| Compound | Symmetry | Case | expt. | Method | Result |
|---|---|---|---|---|---|
| Y2S3 | Pnma | - | Y2S3 (P21/m): refractive index = 2.61 (at 589 nm) | HSE06 | high-frequency dielectric constant 6.74; refractive index (RI) 2.60; Δn 0.079; sub-bandgap reflectance 0.197; electronic polarizability 17.0 Å³ per formula unit |
| Tl2AlF5 | Cmcm, orthorhombic | - | volume = 19.32 Å³/atom (diffraction) | r2SCAN | average volume per atom 18.2 Å³ per atom |
| clinopyroxene cobalt metagermanate | - | - | - | r2SCAN+U | mean force-constant self-term for Co 175 N/m; mean force-constant self-term for Ge 557 N/m; mean force-constant self-term for O 257 N/m |
| Mg3Nb2O8 | C2/m, monoclinic | conduction-band electrons | - | r2SCAN + spin-orbit coupling | thermoelectric power (TEP) at 900 K with doping of 1e+18 per cubic centimetre -848 μV/K; thermoelectric power (TEP) at 900 K with doping of 1e+19 per cubic centimetre -650 μV/K; thermoelectric power (TEP) at 900 K with doping of 1e+20 per cubic centimetre -452 μV/K; thermoelectric power (TEP) at 900 K with doping of 1e+21 per cubic centimetre -255 μV/K |